1. rutile SnO<sub>2</sub>: PBE0 elastic constant C33 456 GPa, elastic constant C44 102 GPa, elastic constant C66 207 GPa; vs experiment: C33 = 449 GPa (single crystal, ultrasonic pulse superposition), C44 = 103.1 GPa (cassiterite (rutile structure), 298 K), C66 = 207.4 GPa (single crystal)
2. CaTe<sub>2</sub>O<sub>5</sub> [P2<sub>1</sub>/c]: revPBE energy of formation -1.51 eV/atom
3. pyrite FeS<sub>2</sub>: BLYP electronic permittivity 20.1; vs experiment: electronic permittivity = 19.8 (298 K)
4. B2 ZrCo: r2SCAN+rVV10 lattice constant a 3.198 Å; vs experiment: a = 3.181 Å (diffraction)
5. Zn<sub>2</sub>P<sub>2</sub>S<sub>6</sub> [C2/m], on the r2SCAN+rVV10 structure: G0W0 from PBE calculated band gap 3.23 eV; vs experiment: band gap = 3.5 eV
6. rock-salt KF: DFT-PBE energy of formation -2.72 eV/atom; vs experiment: formation enthalpy = -567.3 kJ/mol (298 K)
7. C14 TiCr2 [P63/mmc]: B3LYP net moment 0.03 μB/atom
8. FeAl<sub>2</sub>O<sub>4</sub> [Fd-3m]: DFT-PBEsol energy of formation -2.43 eV/atom; vs experiment: formation enthalpy = -470 kcal/mol, or -2.91 eV/atom (298 K)
9. BiMg2VO6 [Pnma]: B3LYP volume 13.6 Å³/atom
10. colquiriite LiCaAlF<sub>6</sub>: optB88-vdW volume 11.7 Å³/atom; vs experiment: volume = 11.57 Å³/atom (diffraction)
11. Na<sub>2</sub>ZnGe<sub>2</sub>Se<sub>6</sub> [I4/mcm]: OFR2 volume 25.3 Å³/atom; vs experiment: volume = 25.62 Å³/atom (293 K, diffraction)
12. La4Ni3O10 [Cmce]: PBE0 lattice constant a 5.404 Å, lattice constant b 27.847 Å, lattice constant c 5.507 Å; vs experiment: a = 5.413, b = 27.96, c = 5.462 Å (diffraction, on the paper's own axes)